Computed values

C6Si5V (space group P3m1), ferromagnetic configuration by r2SCAN => net magnetization 0.08 μ_B/atom
MgNbO6Ta (space group P42nm) by PBEsol => unit-cell parameter a 4.726 angstrom, lattice parameter c 9.165 angstrom, density ρ 6.395 g cm⁻³, mean nearest-neighbor separation 1.988 angstrom, shortest Mg nearest-neighbour distance 2.073 angstrom, maximum first-shell bond length around magnesium 2.103 angstrom
AgCu3O2 (space group Cmce), -1% uniaxial strain along [100] by CHGNet 0.3.0 (machine-learned potential) => mean atomic volume 14.4 A^3/atom
rutile-type F2Zn, +3% [001] uniaxial strain by PBE => static εr 8.7
Ba2O6PbSn (space group P4/mmm), biaxially strained by +1% in the (001) plane, cell otherwise fixed by PBE => calculated band gap 0.00 eV
stishovite (O2Si) by MACE-MPA-0 (machine-learned potential) => total energy with respect to the C2221 structure 205.0 meV per atom
AlAsInP (space group Pmm2), -3% (001) biaxial strain by LAK => calculated band gap 1.54 eV
HfO4V (space group P-421m), +1% (001) biaxial strain by PBE => electronic density of states near the Fermi level (within about 0.4 eV) 0.364 states/eV per atom, spin polarisation near the Fermi level 97.67 %, maximum local spin moment 1.015 μ_B
HfZrTi2Si4 (space group Pm) by LDA (remark: doubtful: it includes the strain energy of another functional's geometry) => formation energy -0.87 eV/atom
Ga4SSe2Te (space group R3m) by PET-MAD-S 1.6+D3(BJ) (machine-learned potential) => C44 10.62 GPa, Poisson's ratio from the Hill-averaged bulk and shear moduli 0.242
Pd2Si (space group P63/mmc), P = 6 GPa by r2SCAN => unit-cell parameter a 4.142 angstrom, lattice parameter c 5.538 angstrom, density ρ 9.722 g cm⁻³, mean nearest-neighbor separation 2.516 angstrom, shortest Pd nearest-neighbour distance 2.392 angstrom, maximum first-shell bond length around palladium 2.769 angstrom [measured: Pd2Si (Fe2P type, P-62m) at ambient pressure: density 9.589 g/cm³ (X-ray density)]
AsSiZr2 (space group Pmn21) by PET-MAD-S 1.6 (machine-learned potential) => G_VRH 49.16 GPa, Hill Young's modulus EH 128.7 GPa
AlAs, -2% (001) biaxial strain by PBE => static εr 11.4 [measured: unstrained AlAs (F-43m): static permittivity 10.06 (300 K, derived from the measured refractive index)]
LaY (space group R3m), -1.5% biaxial strain in the (0001) plane, other dimensions held by PET-OMAD-S (machine-learned potential) => energy relative to the unstrained structure 3.208 meV per atom, average in-plane normal stress (+ tensile, − compressive) -1.088 GPa
Ti4C3N (space group R-3m), -1.5% biaxial strain in the (0001) plane by GFN1-xTB (tight binding) => energy relative to the unstrained structure 6.507 meV per atom, average in-plane normal stress (+ tensile, − compressive) -7.551 GPa
AlAs2Ga2P (space group P3m1), biaxially strained by +1.5% in the (11-20) plane, cell otherwise fixed by PBEsol (remark: doubtful) => relative permittivity εr (electronic contribution, averaged over directions) 11.82, directionally averaged long-wavelength refractive index 3.438